Calculated properties

PET-OMAD-S+D3(BJ) (machine-learned potential) run on cubic cesium lead fluoride finished: bulk elastic modulus = 46 GPa
HSE06@PBE run on MgCd3Zn2O6 (space group P3m1) finished: computed VBM–CBM gap = 1.40 eV
r²SCAN run on NiHfSi2 (space group Pmma) finished: computed VBM–CBM gap = 0.00 eV
TPSS run on TaTi3Si4 (space group Pmmm) finished: volume per atom = 14.6 A^3/atom
revPBE run on YScGaN3 (space group P3m1), -1% uniaxial strain along [11-20] finished: directionally averaged hole effective mass (harmonic mean) = 0.652 m_e
PBEsol run on Mg4GeSiO8 (space group P3m1), in the unit cell of Mg4SnSiO8 finished: directionally averaged hole effective mass (harmonic mean) = 3.971 m_e
LDA run on VTaS2 (space group R-3m) (remark: doubtful) finished: net spin moment = 0.00 Bohr magnetons per atom
MACE-MPA-0 (machine-learned potential) run on R8 germanium finished: modulus of rigidity (Hill average) = 31.34 GPa, modulus of elasticity (Hill average) = 81.13 GPa, total-energy difference E − E_P63/mmc = 132.9 meV per atom, VRH Poisson's ratio = 0.294, calculated Vickers hardness (empirical relation) = 4.732 GPa, longitudinal sound velocity vl (polycrystalline) = 4.389 km s⁻¹ [measured: Ge (Fd-3m): shear modulus 54.8 GPa, Young's modulus 132 GPa, Poisson's ratio 0.207 (isotropic average of measured elastic constants), microindentation hardness 800 kgf/mm² (single crystal), longitudinal speed of sound 5.32 km/s]